Crystal, Space group, System, Method, Remark, Result, measured
V3YO6, "C2/m, #12", -, r²SCAN, -, largest site-resolved magnetic moment 1.40 μB; magnetization 0.00 T; FM stabilisation energy against the most favourable competing order -77 meV per magnetic atom, -
Ga2Mg2BaN4, "P4/m, #83", -, "an estimate of Ce³⁺'s light (r2SCAN+U ΔSCF and a learned potential's force constants, scaled to measurement)", -, est. Ce(III) 5d-to-4f transition energy in emission 2.16 eV, -
PbPt24Ni6Ho, "P4/mmm, #123", -, r²SCAN, -, formation energy -0.19 eV atom⁻¹, -
lithium calcium germanate (Li2CaGeO4), "I-42m, #121", -, r²SCAN, -, V/N 10.8 Å³/atom, volume = 10.89 Å³/atom (diffraction)
Sn17Ti5Sb2O48, "C2, #5", -, r2SCANh, -, V/N 11.6 Å³/atom, -
Cs8(NO2)(N3)7, P42cm, -, r²SCAN, -, energy gain upon hole self-trapping 1.28 eV; self-trapped hole level depth 2.93 eV, -
chalcopyrite AlGaAs2, -, -, HSE06+D3, -, formation energy -0.48 eV atom⁻¹, -
Ir2CaB2(011), "Fddd, #70", -, r2SCAN+rVV10, -, surface energy γ 2.20 J/m2, -
ScGeTe, "P4/nmm, #129", -, r2SCAN+rVV10, -, compression modulus 71 GPa, -
Ru2ScCa2, "I4/mmm, #139", -, r²SCAN, -, modulus of elasticity in shear 18 GPa; E-modulus 47 GPa, -
Ga3Fe7, "C2/m, #12", -, r²SCAN, -, average energy of a set of vacancies 1.44 eV, -
Mo3K2Se4, "Pm-3m, #221", -, r²SCAN, -, volumetric mass density 4.87 g/cm^3; cohesive energy Ec 4.02 eV atom⁻¹, -
AlAgSrGe2(001), "I-4m2, #119", -, r²SCAN, -, surface energy γ 0.65 J/m2, -
PbZrScYB3N, "P-6m2, #187", -, GGA-PBEsol, -, volumetric mass density 7.21 g/cm^3; energy above the lowest-energy combination of other phases 114 meV atom⁻¹; DOS at the Fermi level 0.21 per eV per atom, -
Hf4Bi2N3, "R-3m, #166", -, r²SCAN, -, volumetric mass density 12.48 g/cm^3; cohesive energy Ec 6.20 eV atom⁻¹; DOS at the Fermi level 0.308 per eV per atom, -
Mo4W5S30, "P3, #143", -, HSE06+D3, -, formation energy -0.60 eV atom⁻¹, -
Cu2MgNd2, "P4/mbm, #127", -, r²SCAN, -, modulus of elasticity in shear 18 GPa; E-modulus 48 GPa, -
Y6TiV5O24, I-4m2, -, r2SCAN+U, the magnetic order is undecided, largest site-resolved magnetic moment 0.18 μB; magnetization 0.02 T; FM stabilisation energy against the most favourable competing order 0.0 meV per magnetic atom, -
barium tetragermanate (BaGe4O9), "Pca21, #29", -, r²SCAN, -, magnetization M 0.00 μ_B/atom, -
NiWTi2(221), "Fm-3m, #225", non-spin-polarized, GGA-PBEsol, -, surface energy γ 2.74 J/m2, -
germanium monosulfide (GeS), "Cmcm, #63", -, r2SCAN+rVV10, -, volumetric mass density 3.63 g/cm^3; energy above the lowest-energy combination of other phases 28 meV atom⁻¹; cohesive energy Ec 3.84 eV atom⁻¹, "GeS (Pnma): cohesive energy = 715 kJ/mol, or 3.71 eV per atom (heats of formation); GeS (amorphous): density = 3.31 g/cm³ (freshly precipitated powder)"
Ba3SiTe3Se2, Pccn, -, SCAN, -, volumetric mass density 5.11 g/cm^3, -
RbKLi2O2, P4/nmm, -, HSE, -, calculated lowest direct bandgap 3.81 eV, -
NbTaS4, "Pm, #6", -, HSE, -, calculated lowest direct bandgap 0.65 eV, -